First-principles data

According to GGA-PBE, C15b Ni5Zr (remark: doubtful) has a D(E) averaged from about 0.4 eV below to about 0.4 eV above EF of 1.135 states/eV per atom and a spin polarization ratio near the Fermi energy of -19.45 %.
At the GGA-PBE level, CaC2-type C2La(110) surface (11.2 Å thick film) shows a D(E) averaged from about 0.2 eV below to about 0.2 eV above EF of 0.375 states/eV per atom.
According to PBE+D3(BJ), MgS2Se2Zn3 [Fmm2, orthorhombic] has a ΔH_mix relative to Zn2SSe (P-4m2) and Mg2SSe (P-4m2) of 11.78 meV/atom.
At the r2SCAN meta-GGA level, CGe3Si3Sn [Amm2, orthorhombic] shows a mean atomic volume of 19.8 Å^3/atom.
At the GGA-PBEsol level, IMnSbSe2 [C2/m, monoclinic] shows a net spin moment of 1.00 μ_B/atom.
According to GGA-PBE, C15 HfCo2 [Fd-3m] has an a-axis length of 6.867 Å. Measurements on it find a = 6.898 Å (diffraction).
According to GGA-PBEsol, fluorite-type CoSi2(111) surface (9.2 Å thick film) has a surface energy per unit area of 1.77 J/m^2.
At the PBE+D3 level, Hg2ZnSTe2 [Imm2] (remark: doubtful: it includes the strain energy of another functional's geometry) shows a heat of formation of -0.32 eV per atom.